## AgGaO₂ in #122
SevenNet-0 (machine-learned potential) results
remark: doubtful: the cell is unstable against strain in DFT
bulk modulus: 100 GPa
lab value: AgGaO2 (3-layer polytype, R-3m): bulk modulus 169 GPa (powder, synchrotron XRD to 9.7 GPa)

## ZrMoN₂ in #38
DFT (PBEsol) results
bulk modulus: 300 GPa

## chalcopyrite CuAlS₂ in #122, +1% axial strain in the [001] direction
HISS results
theoretical band gap: 3.70 eV
lab value: unstrained CuAlS2 (chalcopyrite, I-42d): band gap 3.49 eV (direct)

## InGa₂AlAs₄ in #82
HSE06 hybrid DFT results
theoretical smallest direct gap: 1.432 eV

## K2MgZnSTe2 in Cm
PET-OMAD-S (machine-learned potential) results
formation energy: -0.96 eV per atom

## wurtzite BP
rSCAN results
theoretical band gap: 1.26 eV
lab value: BP (adamantine, F-43m): band gap 2.0 eV (300 K)

## AuAlSe₂ in #84
PET-OMAD-S (machine-learned potential) results
formation energy: -0.48 eV per atom

## SrGeNb2O8 in C2/m
HSE06 hybrid DFT results
remark: without LO-TO splitting
highest zone-center phonon frequency: 945 cm⁻¹

## Cd₂Be₃S₃Se₂ in #44
PET-OMAD-S (machine-learned potential) results
remark: without LO-TO splitting
highest zone-center phonon frequency: 570 cm⁻¹

## LaGaAl in #187
DFT (PBEsol) results
remark: without LO-TO splitting
highest zone-center phonon frequency: 329 cm⁻¹

## HfPtS4 in P-3m1, on the lattice of HfZrS4
MN12-SX results
theoretical smallest direct gap: 2.349 eV

## SrTbZn2Ga2 in P-3m1
DFT (PBEsol) results
density: 6.609 g/cm³
mean distance to the nearest neighbour: 2.781 Å
lattice constant a: 4.453 Å
lattice constant c: 7.563 Å
mean distance from the Tb site to its 12 nearest neighbours: 2.982 Å

## ZnGa₂SiAsP₃ in #8
MACE-MPA-0 (machine-learned potential) results
highest zone-centre vibration of the computed cell: 428.9 cm⁻¹
energy of mixing from ZnGa2SiAs4 and ZnGa2SiP4 in the I-42m structure: 0.026 meV/atom

## Cu₃Ir in #139
PET-MAD-S 1.6 (machine-learned potential) results
formation energy: 0.09 eV per atom

## MgBePH in #156
r²SCAN+D3(BJ) results
remark: doubtful: it includes the strain energy of another functional's geometry
formation energy: -0.41 eV per atom

## LaTlS₂ in #166
vdW-DF3-opt1 results
remark: without LO-TO splitting
highest zone-center phonon frequency: 243 cm⁻¹